First-principles data

Sc2S2BrI (space group Pmm2, orthorhombic), Cl dopant on a Br site, 1 in 4
functional: r²SCAN+D3(BJ)
lattice constant a: 3.815 Å
cell parameter along the b axis: 5.077 Å
c: 8.409 Å
⟨d_NN⟩ (dopant site, 2-fold coordination): 2.521 Å
change in cell volume per atom: -1.014 %

Zr2PdNi3Al2 (space group P3m1, trigonal)
functional: r2SCAN
lattice constant a: 4.122 Å
c: 8.233 Å

Ag2Cu (space group P3m1), Cd substituting for Ag (site 3 of 6), 1 in 24
functional: r2SCAN
lattice constant a: 2.829 Å
c: 20.20 Å
⟨d_NN⟩ (dopant site, 12-fold coordination): 2.889 Å
change in cell volume per atom: 0.470 %

CaGa4O7 (space group C2/c, monoclinic), Zn dopant on a Ga site (site 2 of 2), 1 in 8
functional: r2SCAN
lattice constant a: 13.15 Å
cell parameter along the b axis: 9.121 Å
c: 5.652 Å
⟨d_NN⟩ (dopant site, 4-fold coordination): 1.907 Å
change in cell volume per atom: 0.859 %

BaMgSiS4 (space group P2_1/m, monoclinic), Al dopant on a Mg site, 1 in 4
functional: HSE06
lattice constant a: 6.113 Å
cell parameter along the b axis: 6.788 Å
c: 8.415 Å
⟨d_NN⟩ (dopant site, 5-fold coordination): 2.630 Å
change in cell volume per atom: 0.211 %

TaW2Mo3 (space group P4/mmm, tetragonal)
functional: r2SCAN
lattice constant a: 3.175 Å
c: 9.553 Å

FeCo2Ni4 (space group R3m, rhombohedral)
functional: r2SCAN
lattice constant a: 2.469 Å
c: 42.77 Å

CeNiAs (space group P-6m2, hexagonal)
functional: PBEsol
lattice constant a: 4.060 Å
c: 3.877 Å

Ca2In8Ga (space group Cmmm, orthorhombic), Sn dopant on an In site (site 3 of 3), 1 in 24
functional: r2SCAN
lattice constant a: 6.724 Å
cell parameter along the b axis: 6.772 Å
c: 12.49 Å
⟨d_NN⟩ (dopant site, 11-fold coordination): 3.265 Å
change in cell volume per atom: 0.164 %

Ni3GeS2Se2 (space group C2, monoclinic), Cu dopant on a Ni site (site 2 of 2), 1 in 12
functional: r2SCAN
lattice constant a: 11.77 Å
cell parameter along the b axis: 5.243 Å
c: 5.257 Å
⟨d_NN⟩ (dopant site, 4-fold coordination): 2.315 Å
change in cell volume per atom: 0.668 %

Sr5Mg4Zn (space group P4/mmm, tetragonal), Hg dopant on a Zn site, 1 in 4
functional: r2SCAN
lattice constant a: 4.049 Å
c: 21.50 Å
⟨d_NN⟩ (dopant site, 8-fold coordination): 3.435 Å
change in cell volume per atom: 0.297 %

HgP2 (space group Cm, monoclinic)
functional: r2SCAN
lattice constant a: 5.682 Å
cell parameter along the b axis: 3.280 Å
c: 7.881 Å
crystal density: 6.115 g/cc
average nearest-neighbor distance: 2.597 Å
lattice angle β of the conventional cell: 103.9 degrees

wurtzite-derived Zn2PN3
functional: HSE06
lattice constant a: 9.355 Å
cell parameter along the b axis: 5.460 Å
c: 4.924 Å
experiment: a = 9.378, b = 5.477, c = 4.924 Å (powder X-ray diffraction, on the paper's own axes)

ScPd2Cu (space group P4/mmm, tetragonal), Zn dopant on a Pd site, 1 in 16
functional: r2SCAN
lattice constant a: 4.002 Å
c: 3.755 Å
⟨d_NN⟩ (dopant site, 12-fold coordination): 2.770 Å
change in cell volume per atom: 0.603 %

TlInTiF6 (space group Cm), Cl substituting for F (site 3 of 4), 1 in 24
functional: HSE06
lattice constant a: 10.04 Å
cell parameter along the b axis: 6.592 Å
c: 5.226 Å
average nearest-neighbor distance at the doped site: 2.534 Å
change in cell volume per atom: 6.750 %

InGa4N5 (space group Imm2), O substituting for N (next to 2 Ga and 2 In), 1 in 15
functional: r2SCAN
lattice constant a: 3.235 Å
cell parameter along the b axis: 16.37 Å
c: 4.618 Å
⟨d_NN⟩ (dopant site, 4-fold coordination): 2.096 Å
change in cell volume per atom: 0.814 %

Sn3Ge7Si2 (space group P3m1, trigonal), Sb dopant on a Sn site (next to 1 Ge and 3 Sn), 1 in 9
functional: r2SCAN
lattice constant a: 4.122 Å
c: 20.64 Å
⟨d_NN⟩ (dopant site, 4-fold coordination): 2.739 Å
change in cell volume per atom: 0.407 %

barium metavanadate (BaV2O6) (space group C222, orthorhombic), Nb dopant on a vanadium site (site 1 of 2), 1 in 6
functional: HSE06
lattice constant a: 8.461 Å
cell parameter along the b axis: 12.94 Å
c: 8.001 Å
⟨d_NN⟩ (dopant site, 4-fold coordination): 1.849 Å
change in cell volume per atom: 1.976 %

RuSn2 (space group I4/mcm, tetragonal), As dopant on a Sn site, 1 in 16
functional: r2SCAN
lattice constant a: 6.340 Å
c: 5.771 Å
⟨d_NN⟩ (dopant site, 15-fold coordination): 3.196 Å
change in cell volume per atom: -1.263 %

ThCuAsO (space group P4/nmm, tetragonal)
functional: r2SCAN
lattice constant a: 3.964 Å
c: 8.464 Å
crystal density: 9.650 g/cc
average nearest-neighbor distance: 2.442 Å
mean bond length at the Cu site for 4-fold coordination: 2.480 Å
experiment: a = 3.961 Å

CuTiGe (space group P6_3mc, hexagonal)
functional: r2SCAN
lattice constant a: 4.091 Å
c: 5.935 Å
crystal density: 7.107 g/cc
average nearest-neighbor distance: 2.480 Å
closest atom–atom distance: 2.387 Å

Mo4MnB2Si (space group Fmmm, orthorhombic)
functional: PBEsol
remark: not the ground state
lattice constant a: 8.300 Å
cell parameter along the b axis: 8.303 Å
c: 11.01 Å

β′-molybdenum trioxide, Te dopant on a Mo site (site 1 of 2), 1 in 8
functional: PBEsol
lattice constant a: 7.451 Å
cell parameter along the b axis: 7.437 Å
c: 10.45 Å
⟨d_NN⟩ (dopant site, 6-fold coordination): 1.933 Å
change in cell volume per atom: -4.620 %

MgCdZn4S6 (space group R3m)
functional: r2SCAN
lattice constant a: 3.890 Å
c: 57.66 Å